rhombohedral MgAl2Se4 (R-3m, rhombohedral); r2SCAN+rVV10 with independent particles and HSE06's gap, at long wavelengths; long-wavelength birefringence in the independent-particle approximation 0.081; independent-particle refractive index in the long-wavelength limit 2.35
WGa4 (Im-3m); r²SCAN; magnetic moment per atom 0.00 μ_B/atom
tetragonal LiBF4 (I4_1/amd, tetragonal); HSE06; calculated E_g^dir 11.58 eV
rhombohedral Ag3RhNb2S6 (R-3m, rhombohedral); r²SCAN; formation energy from the elements -0.77 eV/atom
Bi2SnS4 (R-3m); r2SCAN+rVV10; magnetic moment per atom 0.00 μ_B/atom
monoclinic AgBiP2S6 (P2_1, monoclinic); HSE06; calculated energy band gap 2.34 eV [experiment: AgBiP2S6 (P-1): band gap = 1.7 eV (powder, 295 K, diffuse reflectance)]
tetragonal CsTa2O5F (I-4m2, tetragonal); r2SCAN+rVV10; volumetric mass density 6.82 g/cc; cohesive energy 6.79 eV/atom
Cr2SeS2 (C2/m); r2SCAN+rVV10; average volume per atom 18.3 Å³ per atom
tetragonal SrCu2Ge2 (I4/mmm, tetragonal); r²SCAN; intrinsic (phonon-limited) resistivity along the easy transport direction at 300 K 7.96 micro-ohm cm; maximum-to-minimum directional resistivity ratio 1.74; Ziman resistivity ρ_e-ph at T = 77 K (r²SCAN) 1.93 micro-ohm cm; temperature coefficient of resistivity (TCR) due to electron-phonon scattering at 300 K, calculated with r2SCAN 0.356 % per K; r2SCAN Drude scattering time τ at 300 K 12.9 fs; r2SCAN plasma frequency 5.83 eV
ThBiSb (I4/mmm); linear response in PBEsol; total EPC strength 0.24
rhombohedral Ba2GaAlH9F (R3, rhombohedral); r²SCAN; formation energy from the elements -0.73 eV/atom
hexagonal ScVB4 (P6/mmm, hexagonal); phonons alone in r2SCAN, at 300 K; r2SCAN electron mean free path at 300 K 18.2 nm